Compound & Symmetry & System & Theory & Computed E$_{g}$ [eV] & experiment \\
\hline
WMo$_{3}$S$_{5}$Se$_{3}$ & No. 6 & - & PBE0@PBE & 1.86 & - \\
NaLiNb$_{2}$O$_{6}$ & No. 146 & +2% biaxial strain in the (0001) plane & PBE0@PBE & 5.67 & - \\
GeSiO4 & Cmmm & - & GW (G0W0@LDA) & 5.50 & - \\
CuGa$_{2}$Al$_{3}$O$_{8}$ & No. 1 & - & DFT-PBEsol & 0.36 & - \\
rocksalt lithium chloride & - & - & GW (G0W0@LDA) & 9.23 & band gap 9.4 eV (NaCl structure) \\
Mg$_{6}$CdZnSe$_{8}$ & No. 12 & - & HSE06@PBE & 1.33 & - \\
anatase-type ZrO2 & I41/amd & +1% uniaxial strain along [001] & TASK & 5.26 & unstrained ZrO2 (phase not stated): band gap 5.8 eV (indirect) \\
WAsBr & - & sheet, +0.5% biaxial strain in its plane & DFT-PBEsol & 0.82 & - \\
gamma-indium monoselenide & No. 160 & at 3 GPa & PBE+D3(BJ) & 0.45 & InSe (R3m) at ambient pressure: band gap 1.35 eV (at an unstated temperature, from exciton peaks in transmission) \\
Al1 Ga4 In2 Sc1 Se12 & P1, #1 & (010) in-plane biaxial strain of +1.5%, no out-of-plane cell relaxation & PBEsol0 & 1.80 & - \\
Hf$_{2}$TiN$_{2}$O & No. 139 & at 8 GPa & DFT-PBEsol & 0.00 & - \\
Bi$_{2}$Al$_{4}$O$_{9}$ & No. 55 & +2% biaxial strain in the (001) plane & DFT-PBE & 2.87 & - \\
Ti$_{2}$Sn$_{2}$S$_{5}$Se$_{3}$ & No. 6 & -1.6% uniaxial strain along [100] & rev-vdW-DF2 & 0.00 & - \\
Re1 S4 V1 & - & nanosheet, uniaxial ε = +1.5% along the shortest lattice translation & DFT-r2SCAN & 1.05 & - \\
La$_{3}$ScO$_{6}$ & No. 8 & - & DFT-HSE06 & 5.11 & - \\
AgAu$_{3}$O$_{2}$ & No. 166 & +0.75% biaxial strain in the (0001) plane & HSE06@PBE & 1.65 & - \\
TiWN & No. 157 & +2.4% biaxial strain in the (0001) plane & DFT (LDA) & 0.00 & - \\
CsInHf$_{2}$O$_{6}$ & No. 123 & - & DFT-r2SCAN & 0.53 & - \\
spinel zirconium(IV) nitride & - & - & r2SCAN+D3(BJ) & 0.94 & Zr3N4 (phase not stated): band gap 2.2 eV (approximate value) \\
In$_{3}$GaSe$_{4}$ & - & 2D sheet, +2% biaxial strain in its plane & HSE06@PBE & 2.06 & - \\
TaNb$_{2}$N$_{3}$ & No. 187 & +3% biaxial strain in the (0001) plane, other dimensions held & DFT-r2SCAN & 0.00 & - \\
FeSbO4 & F222 & - & DFT-PBEsol & 1.34 & - \\
spinel magnesium indium oxide & - & - & SCAN & 2.52 & - \\
NbWS$_{2}$Te$_{2}$ & No. 156 & +3% uniaxial strain along [11-20] & optB86b-vdW & 0.00 & - \\